First-principles data

TiNbN2 (space group P3m1, trigonal) was studied in PW91, where its calculated electronic band gap equals 0.00 eV.
Within PBEsol, InGa2PSb2 (space group Imm2) (+0.8% uniaxial strain along [100]) is found to have a calculated electronic band gap of 0.00 eV.
Within HSE06@PBE, alpha-lithium oxide (under an applied pressure of 16 GPa) is found to have a calculated electronic band gap of 6.97 eV. As measured, Li2O (Fm-3m) at ambient pressure has a band gap of 8.0 eV.
Mg3ZnO4 (space group P4/mmm, tetragonal) was studied in r2SCAN, where its calculated electronic band gap equals 3.34 eV.
Within HSE06@PBE, Rb2AgInCl6 double perovskite (in the Cs2AgInCl6 lattice) is found to have a calculated electronic band gap of 2.26 eV.
Within HSE06, Cs2MoTlF6 (space group Fm-3m, cubic) is found to have a calculated electronic band gap of 3.70 eV.
Within HSE06@PBE, Mg3HgO4 (space group Cmmm, orthorhombic) (-0.75% biaxial strain parallel to (100)) is found to have a calculated electronic band gap of 2.13 eV.
Within PBE, Y4GaN5 (space group R-3m, rhombohedral) (in the Sc4GaN5 lattice) is found to have a calculated electronic band gap of 0.16 eV.
Within HSE06, Pb3HfTi2O9 (space group Pmm2, orthorhombic) is found to have a calculated electronic band gap of 3.37 eV.
Within PBE, an ultrathin sheet of GST124 (GeSb2Te4) (strained +1.5% along both in-plane axes) is found to have a calculated electronic band gap of 0.19 eV.
Within PBE, CoPdSi2 (space group P21) (+0.8% biaxial strain in the (001) plane) is found to have a calculated electronic band gap of 0.00 eV.
Within r2SCAN, cubic CsHgCl3 (+1.5% strain applied along the [110] axis) is found to have a calculated electronic band gap of 0.00 eV.
PdAs2 (space group I4/mmm) (+2.4% biaxial strain in the (001) plane) was studied in PBE+D3(BJ), where its calculated electronic band gap equals 0.00 eV.
Within PBEsol, Ca4HfN4 (space group P-1, triclinic) (+1% biaxial strain parallel to (100)) is found to have a calculated electronic band gap of 1.23 eV.
Within PBE0@PBE, Al2ZrO5 (space group Cmcm, orthorhombic) ([100], [001] shear strain component = +2.25%) is found to have a calculated electronic band gap of 7.50 eV.
strontium zirconate (SrZrO3) (space group R3m, rhombohedral) was studied in HSE06, where its calculated electronic band gap equals 5.07 eV.
PbHgSSe (space group Pmm2) was studied in PBEsol, where its calculated electronic band gap equals 0.26 eV.
layered perovskite potassium tetrafluoromanganate(II) was studied in PBEsol, where its calculated electronic band gap equals 2.10 eV.
Mg2GeO2Se2 (space group Cm) was studied in HSE06@PBE, where its calculated electronic band gap equals 1.62 eV.
Within r2SCAN, Ga3AlO6 (space group Cm, monoclinic) (+2.4% strain applied along the [100] axis) is found to have a calculated electronic band gap of 3.30 eV. In the lab, Al0.5Ga1.5O3 (alloy, monoclinic beta, C2/m) shows a band gap of 5.15 eV (film, XPS energy loss onset).
Within LDA, Cu2InScO4 (space group P2/m, monoclinic) (in the Cu2InAlO4 lattice) is found to have a calculated electronic band gap of 1.84 eV.
Within GW (G₀W₀@PBE), CaZnO2 (space group P3m1, trigonal) is found to have a calculated electronic band gap of 3.06 eV.
Within PBE, SnSi4 (space group Cm, monoclinic) (+0.5% biaxial strain parallel to (010)) (remark: doubtful: the k-points may have missed a band edge, or a crossing of bands) is found to have a calculated electronic band gap of 0.26 eV.
InGaAlAs3 (space group P3m1, trigonal) was studied in GW (G₀W₀@PBE), where its calculated electronic band gap equals 0.63 eV.
Within LAK, HgCd2S2Se (space group P3m1) (-1.6% biaxial strain in the (0001) plane) is found to have a calculated electronic band gap of 0.71 eV.
Within GW (G₀W₀@PBE), cubic LaAlO3 (space group Pm-3m) (-1.5% uniaxial strain along [110]) is found to have a calculated electronic band gap of 4.61 eV. When unstrained LaAlO3 (perovskite) is measured, the band gap is 5.6 eV (d-state bandgap).
Within revPBE+D3(BJ), In4Te2SeS (space group P3m1) (+2.25% shear strain between [0001] and [1-100]) is found to have a calculated electronic band gap of 0.17 eV.
Within PBEsol, scandium aluminate (ScAlO3) (space group R32, rhombohedral) (under an applied pressure of 4 GPa) is found to have a calculated electronic band gap of 4.39 eV.
BaFCl (space group P4/nmm, tetragonal) was studied in PW91, where its calculated electronic band gap equals 5.45 eV.
Y2TaNbO8 (space group C2, monoclinic) (-3% strain applied along the [010] axis) was studied in PBE, where its calculated electronic band gap equals 3.74 eV.
MnSe2O6 (space group P21/c) (+3% uniaxial strain along [001]) was studied in r2SCANh, where its calculated electronic band gap equals 2.65 eV.
Within HSE06, beta-quartz germanium dioxide is found to have a calculated electronic band gap of 5.30 eV. Experimentally, GeO2 (rutile, P42/mnm) has a band gap of 4.6 eV.